DFT results

antifluorite rubidium selenide by GW (G0W0@PBE) -> calculated E<sub>gap</sub> 3.31 eV
indium phosphide (InP), +1.5% [001] uniaxial strain by GW (G0W0@PBE) -> calculated E<sub>gap</sub> 1.22 eV [lab value: unstrained InP (zincblende, F-43m): band gap 1.34 eV (300 K, direct)]
platinum (Pt), -1.5% (001) biaxial strain by PBEsol -> calculated E<sub>gap</sub> 0.00 eV [lab value: unstrained Pt (Fm-3m): band gap 0 eV (a metal, no gap)]
rock-salt barium telluride (#225), [001] axis strained by +1.5%, remaining dimensions unchanged by PBE+D3(BJ) -> calculated E<sub>gap</sub> 1.55 eV
titanium niobium carbide TiNbC<sub>2</sub> (#166), same cell size and shape as TiCrC<sub>2</sub> by PBEsol -> calculated E<sub>gap</sub> 0.00 eV
rock-salt ScS (Fm-3m), at 2.5 GPa by TPSS -> calculated E<sub>gap</sub> 0.00 eV [lab value: ScS (Fm-3m) at ambient pressure: band gap 0 eV (metallic, no gap)]
HfSnC2 (P-4m2) by AM05 -> calculated E<sub>gap</sub> 0.55 eV
Ag (Fm-3m) by PW91 -> calculated E<sub>gap</sub> 0.00 eV [lab value: band gap 0 eV (a metal, no gap)]
CaCrSe4 (I41/amd) by r2SCAN -> calculated E<sub>gap</sub> 0.00 eV
delafossite AgInO2 (R-3m), +3.6% biaxial strain in the (0001) plane by GLLB-SC -> calculated E<sub>gap</sub> 1.34 eV [lab value: unstrained AgInO2 (R-3m): band gap 2.0 eV]
Fe3Ag (Pm-3m) by PW91 -> calculated E<sub>gap</sub> 0.00 eV
zinc selenide (ZnSe) (#194) by TPSS -> calculated E<sub>gap</sub> 0.00 eV [lab value: ZnSe (F-43m): band gap 2.7 eV (bulk)]
aluminum nitride (AlN), +1% [11-20] uniaxial strain by HSE06 -> calculated E<sub>gap</sub> 5.46 eV [lab value: unstrained AlN (2H, P63mc): band gap 6.2 eV (direct)]
HfSiC<sub>2</sub> (#115), same cell size and shape as GeSiC<sub>2</sub> by revPBE -> calculated E<sub>gap</sub> 0.00 eV
hafnium tin selenide HfSnSe<sub>4</sub> (#82) by HSE06@PBE -> calculated E<sub>gap</sub> 1.68 eV
rock-salt KCl (Fm-3m), at 8 GPa by PBE0@PBE -> calculated E<sub>gap</sub> 8.32 eV [lab value: KCl (Fm-3m) at ambient pressure: band gap 8.7 eV]
Al<sub>2</sub>GaPSb<sub>2</sub> (#8) by HSE06@PBE -> calculated E<sub>gap</sub> 1.33 eV
rock-salt TiC (Fm-3m), -1.5% uniaxial strain along [111], other dimensions held by PBE -> calculated E<sub>gap</sub> 0.00 eV
lithium hexafluoroarsenate (LiAsF<sub>6</sub>) (#148), same cell size and shape as LiPF<sub>6</sub> by HSE06@PBE -> calculated E<sub>gap</sub> 7.95 eV
rock-salt strontium oxide, -2% (001) biaxial strain by GLLB-SC -> calculated E<sub>gap</sub> 6.73 eV [lab value: unstrained SrO (Fm-3m): band gap 5.7 eV]
sodium oxide (Na<sub>2</sub>O) (#225) by HSE06@PBE -> calculated E<sub>gap</sub> 3.51 eV
indium gallium aluminum arsenide InGa<sub>2</sub>AlAs<sub>4</sub> (#121) by WC -> calculated E<sub>gap</sub> 0.46 eV
HInO<sub>2</sub> (#31) by r²SCAN+rVV10 -> calculated E<sub>gap</sub> 2.57 eV [lab value: optical gap 3.7 eV (at an unstated temperature, by diffuse reflectance, on a powder)]
zinc oxide (ZnO), +1% (0001) biaxial strain by GW (G0W0@PBE) -> calculated E<sub>gap</sub> 1.90 eV [lab value: unstrained ZnO (P63mc): band gap 3.2 eV (300 K)]